{"compound": "Ruddlesden-Popper Ba2ZrO4", "space_group": "I4/mmm", "system": "at 9 GPa", "method": "r2SCAN meta-GGA", "atomic volume [Å^3/atom]": 15.9, "expt.": "Ba2ZrO4 (I4/mmm) at ambient pressure: volume 17.16 Å³/atom (diffraction)"}
{"compound": "MgMo2O4", "space_group": "Fd-3m, #227", "system": "at 6 GPa", "method": "MS-PBEl", "N(E) within ~0.4 eV of EF [states/eV per atom]": 0.456}